MS2 predicts that a 2D sheet of germanium monosulfide has an ionisation energy of 5.33 eV.
DFT (LDA) gives ordered W<sub>0.25</sub>Mo<sub>0.75</sub>N (P-6m2, hexagonal) a bulk modulus K of 403 GPa.
PBE+U gives MnCu2F6 (P21/c) a formation enthalpy of -2.20 eV/atom.
r2SCAN+rVV10 gives zinc silicon nitride (R3m, rhombohedral) (-0.8% (0001) biaxial strain) a calculated E<sub>g</sub> of 1.12 eV.
DFT-PBE predicts that zincblende aluminum nitride (+2.25% biaxial strain parallel to (111), zero out-of-plane strain) has a ΔE vs. the undeformed cell of 16.20 meV/atom and a mean in-plane stress (negative in compression) of 10.29 GPa.
Experimentally, CoFe (ordered CsCl type, Pm-3m) at ambient pressure has an ordered moment of 3.05 μB (for Fe, approximate). MS2 gives CoFe (Cmmm, orthorhombic) (at 8 GPa) a DOS within ~0.2 eV of E<sub>F</sub> of 0.529 states/eV per atom, a mean Fermi speed of 5.370 10⁵ m/s, a spin polarization around the Fermi energy of -42.47 % and a maximum site-projected spin moment of 2.582 Bohr magnetons.
When unstrained MgF2 (P42/mnm) is measured, the static permittivity is 5.5. DFT-PBE predicts that rutile MgF2 (P42/mnm) (+2% biaxial strain in the (001) plane, other dimensions held) has a static ε<sub>r</sub> of 5.7.
LDA+U gives Li<sub>2</sub>PbTiO<sub>4</sub> (I-4m2, tetragonal) (at 6 GPa) a cell volume per atom of 11.7 Å3/atom.
DFT-PBEsol predicts that NbTi (Pm-3m, cubic) has a bulk modulus K of 146 GPa.
rev-vdW-DF2 predicts that γ-germanium telluride ([001], [010] shear strain component = +6.75%) has a ΔE vs. the undeformed cell of 22.03 meV/atom and a shear stress τ of 3.883 GPa.
DFT-PBE predicts that CsAu3PCl (P3m1) has a bulk modulus K of 11 GPa.
DFT-PBE gives a 2D sheet of HAlO<sub>2</sub> (ε<sub>yy</sub> = +2.4%, other strain components zero, y in-plane and ⊥ shortest lattice vector) a conduction band minimum below the vacuum level of 1.46 eV.
LDA (VWN) predicts that WMoS2Se2 (P-6m2) has an average electron effective mass of 0.49 m₀.
DFT-PBE predicts that sodalite-type Cd<sub>4</sub>Al<sub>6</sub>O<sub>12</sub>S (under uniaxial strain of -3% in the [111] direction, other dimensions fixed) (remark: doubtful) has a reciprocal of the direction-averaged inverse hole effective mass of 4.641 m₀.
When unstrained BeO (P63mc) is measured, the volume is 6.90 Å³/atom (diffraction). MACE-MPA-0 (machine-learned potential) gives wurtzite beryllium oxide (+0.8% (10-10) biaxial strain) a cell volume per atom of 7.2 Å3/atom.
As measured, unstrained ZnS (F-43m) has a volume of 19.78 Å³/atom (diffraction). PET-MAD-S 1.6 (machine-learned potential) gives sphalerite (zinc sulphide) (+1% strain applied along the [111] axis) a cell volume per atom of 19.7 Å3/atom.